crystal  space group  case  expt.  functional  remark  result
CuGaPd₂  P4/mmm  -  -  r2SCAN meta-GGA  without LO-TO splitting  ω_max(Γ) 225 1/cm
C₁₀H₇N₃  P1̄  (010)-plane biaxial strain: +1.2%  -  HSE12s  -  calculated smallest valence-to-conduction band gap at the same k-point 3.132 eV
InGa2AlAs4  Pm  -  -  r2SCAN meta-GGA  -  minimum first-shell distance around Ga 2.438 Å; longest center-to-vertex distance in the Ga coordination polyhedron 2.506 Å
TiCu2Ga5  I4/mmm  -0.5% biaxial strain in the (001) plane  -  PET-OMAD-S (machine-learned potential)  -  cell volume per atom 14 A^3/atom
Al₃Ru₂  I4/mmm  (001)-plane biaxial strain: -0.5%  -  DFT (PBEsol)  -  calculated bandgap energy 0.0 eV
Gd₂InPd₆  P3̄m1  under uniaxial strain of +1.5% in the [0001] direction  -  EV93  doubtful  density of states within about 0.2 eV of the Fermi energy 0.373 states/eV per atom
C₂H₄N₂Se₂  P2₁/c  at 0.5 GPa  -  rVV10  doubtful  harmonic average of the effective mass of holes over crystal directions 1.216 m0
orthorhombic CuO₂Sr  -  under uniaxial strain of -1% in the [010] direction  -  HSE06 hybrid DFT  -  cell volume per atom 14 A^3/atom
Au₂Cu₅Ni  Pmmm  -  -  r2SCAN meta-GGA  -  formation energy per atom 0.0 eV per atom
Nb₃Al (triniobium aluminide)  P4/mmm  -  -  DFT (PBEsol)  -  cell volume per atom 17 A^3/atom
ordered Ga₀.₈₇₅Al₀.₁₂₅Se  P3m1  -  -  PET-OMAD-S (machine-learned potential)  doubtful: it includes the strain energy of another functional's geometry  formation energy per atom -0.6 eV per atom
CrF₃ (chromium(III) fluoride)  Pm3̄m  -  CrF3 (rhombohedral, R-3c): density 3.8 g/cm³  DFT (PBEsol)  -  ρ_calc 5.179 g/cm³; average distance from each atom to its closest neighbor 2.312 Å; a 3.269 Å; average of the 12 shortest interatomic distances from the F site 2.312 Å
FeIrNbNi  Pmmm  ↑↑ spin arrangement  -  MS0  -  total magnetic moment per atom 0.4 μB per atom
Cl₆Fe₂Pb  P3̄1m  constrained to the PbMn₂Cl₆ lattice  -  HSE06 hybrid DFT  -  highest spin moment of any atom 3.672 μ_B
HfV3  P4/nmm  -  -  AM05  -  density of states within about 0.2 eV of the Fermi energy 1.506 states/eV per atom
KLiRbSb  P6̄m2  -  -  HSE06 hybrid DFT  -  calculated smallest valence-to-conduction band gap at the same k-point 1.040 eV
ZrSe3  P21/m  +2.25% shear strain between [010] and [100]  -  DFT-LDA  -  calculated smallest valence-to-conduction band gap at the same k-point 0.496 eV
CuTi₃  Pm3̄m  (110)-plane biaxial strain: +1%  -  SevenNet-0 (machine-learned potential)  -  total energy per atom referenced to zero strain 1.212 meV/atom; average in-plane stress (tensile positive) 1.238 GPa
K2MnCl4Br2  I4/mmm  -  -  DFT (PBEsol)  -  formation energy per atom -1.4 eV per atom
MoPtSi₃Ti  Amm2  under uniaxial strain of +2.4% in the [001] direction  -  mBEEF  -  calculated bandgap energy 0.0 eV
C₇H₇NO₂S₄  P2₁/c  at 3 GPa  C7H7NO2S4 (P21/c) at ambient pressure: volume 11.97 Å³/atom (100 K, diffraction)  HSE06+D3  -  cell volume per atom 11 A^3/atom
CuIr₂Zr₃  P4/mmm  constrained to the Zr₃Co₂Cu lattice  -  vdW-DF-cx  -  density of states within about 0.2 eV of the Fermi energy 0.727 states/eV per atom
ordered Cd₀.₆Zn₀.₄Se  I4̄m2  -  Cd0.6Zn0.4Se (alloy, hexagonal wurtzite, P63mc): band gap 2.2 eV (film, 300 K, optical transmission)  HSE06 hybrid DFT  -  calculated bandgap energy 1.8 eV
Ca₂F₂Se  P3̄m1  -  -  r2SCAN meta-GGA  -  CBM effective mass 0.59 m0